First-principles data

Crystal & Symmetry & Case & measured & Theory & Remark & Result \\
\hline
Sr3Sb4 & Fdd2 & - & - & MACE-MPA-0 (machine-learned potential) & - & G_Hill 13.77 GPa; Young's modulus E in the Hill approximation 35.72 GPa; Poisson's ratio (Voigt–Reuss–Hill average) 0.297; polycrystalline longitudinal sound velocity 3.068 km s⁻¹; shear sound speed (polycrystalline) 1.648 km s⁻¹; θ_D from the mean sound velocity 167.3 K \\
Ga3PAs2 & P3m1 & lattice parameters set to In3PAs2 values & - & DFT (PBEsol) & doubtful & G_Hill 29.98 GPa; Young's modulus E in the Hill approximation 60.31 GPa; stiffness matrix element C11 61.43 GPa; stiffness matrix element C12 2.38 GPa; stiffness matrix element C13 -2.69 GPa; stiffness matrix element C33 66.20 GPa \\
titanium(IV) carbide & Fm-3m & lattice parameters set to TiN values & unstrained TiC (Fm-3m): C11 512 GPa (single crystal), C12 113 GPa, Poisson's ratio 0.17 (sound velocity); unstrained TiC (NaCl structure, Fm-3m): C44 175 GPa; unstrained TiC (cubic, Fm-3m): Young's modulus 448 GPa; unstrained TiC (face centered cubic, Fm-3m): shear modulus 186 GPa & PET-OMAD-S (machine-learned potential) & - & G_Hill 169.6 GPa; Young's modulus E in the Hill approximation 417.6 GPa; stiffness matrix element C11 614.2 GPa; stiffness matrix element C12 81.19 GPa; stiffness matrix element C44 124.2 GPa; Poisson's ratio (Voigt–Reuss–Hill average) 0.231 \\
TiWRuCo & P4mm & - & - & PET-OMat-S (machine-learned potential) & - & G_Hill 81.79 GPa; Young's modulus E in the Hill approximation 217.2 GPa; stiffness matrix element C11 327.0 GPa; stiffness matrix element C12 95.43 GPa; stiffness matrix element C13 192.0 GPa; stiffness matrix element C33 302.5 GPa \\